HgZn2CdSSe3 (Cm), +0.75% (001) biaxial strain / r2SCAN / cell volume per atom: 25 Å³/atom
CdGe2Br6 (C2/m) / SCAN+rVV10 / cell volume per atom: 29 Å³/atom
Mg3CaO4 (Pmmm) / PBEsol / cell volume per atom: 11 Å³/atom
SrAl4O7 (C2/c), -1% biaxial strain in the (001) plane / r2SCAN / cell volume per atom: 13 Å³/atom; vs observed: unstrained SrAl4O7 (C2/c): volume 13.03 Å³/atom (diffraction)
VPbO2 (R-3m), +1% uniaxial strain along [11-20] / HSE06 / cell volume per atom: 14 Å³/atom
MgIn8 (I4/mmm) / HSE12s / cell volume per atom: 26 Å³/atom
Cd2HgZn2S5 (R3m) / GAM / cell volume per atom: 25 Å³/atom
Tl2AgBiCl6 (Fm-3m) / r2SCAN / cell volume per atom: 30 Å³/atom
Al3PAs2 (I-4m2) / vdW-DF3-opt1 / cell volume per atom: 22 Å³/atom
Cs2NaAsBr6 (Fm-3m) / MS-B86bl / cell volume per atom: 38 Å³/atom
MoAl (Fd-3m) / PBEsol / cell volume per atom: 15 Å³/atom
InGaP2 (P3m1), at p = 0.5 GPa / PBEsol / cell volume per atom: 23 Å³/atom
Ba4PBiO (I4mm) / SevenNet-l3i5 (machine-learned potential) / cell volume per atom: 36 Å³/atom
Ca2SbI (R-3m) / LDA / cell volume per atom: 32 Å³/atom
BaSrCoNiO6 (F-43m) / PET-OMat-S (machine-learned potential) / cell volume per atom: 12 Å³/atom
TaOsRh2 (P4/mmm) / BEEF-vdW / cell volume per atom: 15 Å³/atom
digallium triselenide (I41md) / r2SCAN / cell volume per atom: 28 Å³/atom; vs observed: Ga2Se3 (Cc): volume 24.56 Å³/atom (diffraction)
normal spinel magnesium aluminum oxide, uniaxial strain ε = +2.4% along [111] / r2SCAN / cell volume per atom: 10 Å³/atom; vs observed: unstrained MgAl2O4 (Fd-3m): volume 9.87 Å³/atom (diffraction)
LiO8 (C2/m) / r²SCAN+D3(BJ) / cell volume per atom: 10 Å³/atom
Pb6ZnS2Se5 (R3m) / PBE0 / cell volume per atom: 35 Å³/atom
NbIr2Cu (P4/mmm) / PBEsol / cell volume per atom: 14 Å³/atom
ScLiSSe (R3m) / PBEsol / cell volume per atom: 21 Å³/atom
NaLuTe2 (R-3m) / PBEsol / cell volume per atom: 30 Å³/atom
ZnInAsS (R3m) / PBEsol / cell volume per atom: 24 Å³/atom